Computed values

We ran rev-vdW-DF2 on Cu3HfTe4 (P21/m) and found that its mean atomic volume is 24.5 Å³/atom.

When MnCoCuGe₂ (Pmma) is calculated with r2SCAN, the mean atomic volume is 13.5 Å³/atom.

We ran r2SCANh on Mg₃Fe₄V₆O₂₄ (P-1) and found that its mean atomic volume is 12.3 Å³/atom.

We ran r2SCAN+rVV10 on Sc3TlO (Pm-3m) and found that its mean atomic volume is 17.3 Å³/atom.

When Pb₂Ti₄O₉F₂ (C2/m) is calculated with r2SCAN+U, the mean atomic volume is 12.5 Å³/atom.

We ran r2SCAN on ScCoGa₅ (P4/mmm) and found that its mean atomic volume is 15.8 Å³/atom.

When NaLuO₂ (R-3m) is calculated with r2SCANh, the mean atomic volume is 13.0 Å³/atom.

We ran r2SCAN on tau-MnAl and found that its mean atomic volume is 13.9 Å³/atom.

We ran r2SCAN on Ga₄SnO₇ (Pmn2₁) and found that its mean atomic volume is 14.6 Å³/atom.

When SrZnF₄ (C2/c) is calculated with HSE06, the mean atomic volume is 14.2 Å³/atom. As measured, SrZnF4 (I41/a) has a volume of 14.42 Å³/atom (diffraction).

We ran HSE06 on MgZn₂Se₃ (Cmc2₁) and found that its mean atomic volume is 24.2 Å³/atom.

When In3Se4 (R-3m) is calculated with PBEsol, the mean atomic volume is 24.9 Å³/atom.

We ran r2SCAN+rVV10 on HoFe₂Ge₂ (I4/mmm) and found that its mean atomic volume is 16.3 Å³/atom.

When Ce₆ScO₁₂ (R-3) is calculated with r2SCAN, the mean atomic volume is 14.8 Å³/atom.

We ran r2SCAN on SrIr₂P₂ (P3₂21) and found that its mean atomic volume is 18.6 Å³/atom.

When Al₂BP₃O₁₂ (P6₃/m) is calculated with r2SCANh, the mean atomic volume is 10.7 Å³/atom.